When W2MoAl7Co (space group No. 8) is calculated with vdW-DF2, the atomic volume is 15.3 Å³ per atom.
When Ag10Au2In3Sn (space group No. 47) is calculated with DFT-PBEsol, the atomic volume is 17.9 Å³ per atom.
When Nb5Ir7 (space group No. 25) (P = 4 GPa) is calculated with SevenNet-l3i5 (machine-learned potential), the atomic volume is 15.7 Å³ per atom.
We ran SCAN on Sn3PbTe4 (space group No. 221) (P = 3 GPa) and found that its atomic volume is 30.5 Å³ per atom.
We ran DFT-HSE06 on Ba6SSe3Te2 (space group C2/m) and found that its atomic volume is 38.2 Å³ per atom.
When SrPdIn (space group No. 62) is calculated with DFT-HSE06, the atomic volume is 25.1 Å³ per atom.
When Zr12Cu3Ni (space group No. 139) is calculated with DFT-PBEsol, the atomic volume is 19.4 Å³ per atom.
We ran CHGNet 0.3.0+D3(BJ) (machine-learned potential) on W2Mo2S2Te5Se (space group No. 8) and found that its atomic volume is 22.1 Å³ per atom.
When Ruddlesden-Popper Ba2SnO4 (space group I4/mmm) (at 3 GPa) is calculated with CHGNet 0.3.0 (machine-learned potential), the atomic volume is 16.5 Å³ per atom. Measurements on Ba2SnO4 (I4/mmm) at ambient pressure find a volume of 16.17 Å³/atom (diffraction).
We ran rVV10 on AuSnBi (space group No. 107) and found that its atomic volume is 26.5 Å³ per atom.
When NbCo2Pt (space group No. 123) is calculated with DFT-PBEsol, the atomic volume is 12.9 Å³ per atom.
When ScZrP2 (space group R-3m) (-2.4% uniaxial strain along [0001]) is calculated with SG4, the atomic volume is 17.7 Å³ per atom.
When KZnAs (space group No. 194) is calculated with DFT-HSE06, the atomic volume is 26.9 Å³ per atom. In experiments on it, the volume is 26.43 Å³/atom (diffraction).
When PbSi7C3Ge5 (space group No. 160) is calculated with DFT-HSE06, the atomic volume is 18.0 Å³ per atom.
When Fe3CoPtNi5 (space group No. 6) is calculated with EAM (force field), the atomic volume is 11.3 Å³ per atom.
We ran DFT-r2SCAN on SrMg2Te3 (space group No. 164) and found that its atomic volume is 29.8 Å³ per atom.